Computed values

[hybrid DFT (HSE06)] Ba3OS4Si (R3m): theoretical bandgap energy = 3.94 eV
[hybrid DFT (HSE06)] BaNiO2(100) slab (Cmcm), 14.1-Å-thick slab: theoretical bandgap energy = 1.68 eV
[hybrid DFT (HSE06)] Bi2Hf2PdRu (I-42d): theoretical bandgap energy = 0.71 eV
[HSE12s] Cd3InIr2Sr4 (Cm): theoretical bandgap energy = 0.00 eV
[hybrid DFT (HSE06)] Cl3HgTl(001) slab (Pnma), 13.9-Å-thick slab: theoretical bandgap energy = 3.83 eV; vs expt.: bulk Cl3HgTl (Pnma): band gap 2.74 eV (single crystal, 292 K, optical absorption edge)
[DFT (r2SCAN)] Ga8Sn(110) slab (I4/mmm), 12.3-Å-thick slab: theoretical bandgap energy = 0.00 eV
[hybrid DFT (HSE06)] N2ScZr(11-20) slab (R-3m), 4.8-Å-thick slab: theoretical bandgap energy = 0.00 eV
[r²SCAN+D3(BJ)] CdK2S4Sn(100) slab (C2), 14.2-Å-thick slab: theoretical bandgap energy = 2.34 eV; vs expt.: bulk CdK2S4Sn (monoclinic): band gap 2.2 eV
[HSEsol] In2Sn7(10-10) slab (P-31m), 19.7-Å-thick slab: theoretical bandgap energy = 0.00 eV
[DFT (LDA)] Sn7Y3(100) slab (Cmmm), 6.5-Å-thick slab: theoretical bandgap energy = 0.00 eV
[r²SCAN+D3(BJ)-ATM+SOC] RhS2Te(11-20) slab (R-3m), 3.5-Å-thick slab: theoretical bandgap energy = 0.00 eV
[hybrid DFT (HSE06)] AcSe2Tl(11-20) slab (R-3m), 6.8-Å-thick slab: theoretical bandgap energy = 1.49 eV
[DFT-PBEsol] ordered Zn0.375Cd0.625S (Cm): theoretical bandgap energy = 1.26 eV
[hybrid DFT (HSE06)] Zr5RuCo4 (P4/mmm), (110) surface, 9.0 Å film: theoretical bandgap energy = 0.00 eV
[HISS+SOC] ordered InAs0.2Sb0.8 (Cm): theoretical bandgap energy = 0.23 eV
[hybrid DFT (HSE06)] CsIO6Ti(11-20) slab (P312), 7.8-Å-thick slab: theoretical bandgap energy = 3.83 eV